Computed values

According to AM05, trigonal SnInSrH (P3m1) has a V/N of 24.0 Å³/atom. At the PBEsol level, rhombohedral MoBaF₆ (R3̄m) shows a V/N of 14.7 Å³/atom. According to PET-OMAD-S (machine-learned potential), Y3Rh2Zn3 (P-62m) has a V/N of 19.7 Å³/atom. According to PET-OMat-S (machine-learned potential), cubic FeCa₃O (Pm3̄m) has a V/N of 23.1 Å³/atom. According to PBEsol, orthorhombic Mo₆Ta₅Zr (Immm) has a V/N of 16.5 Å³/atom. At the r2SCAN+D3(BJ) level, GeP (P-3m1) (remark: doubtful: it relaxed to a cell whose proportions differ from the given one's by over 8%) shows a V/N of 21.7 Å³/atom. Experimentally, GeP (C2/m) has a volume of 20.75 Å³/atom (90 K, diffraction). At the WC level, rhombohedral TlCsO₂ (R3̄m) shows a V/N of 18.1 Å³/atom. According to HSE06, hexagonal CoTi₃Zr₃S₂ (P6̄2m) has a V/N of 16.0 Å³/atom. According to PET-OMat-S (machine-learned potential), tetragonal MoW₂Ta (P4mm) has a V/N of 16.5 Å³/atom. At the PBEsol level, Mg2Cd2ZnS5 (Imm2) shows a V/N of 22.7 Å³/atom. According to HSE06, monoclinic Sc₄SbTeS₃ (Cm) has a V/N of 22.7 Å³/atom. According to PBEsol, cubic AlCoMnTa (F4̄3m) has a V/N of 12.7 Å³/atom. According to r2SCAN+D3(BJ)-ATM+SOC, orthorhombic ordered Ta₀.₅Nb₁.₅Ru (Amm2) has a V/N of 16.4 Å³/atom. According to PBEsol, LaYSi2 (Amm2) has a V/N of 23.0 Å³/atom. According to PBEsol, orthorhombic In₄Au₆Pd₅Cu (Fmmm) has a V/N of 16.5 Å³/atom. According to r2SCAN+D4, orthorhombic GaZn₂NO₂ (Cmc2₁) has a V/N of 11.6 Å³/atom.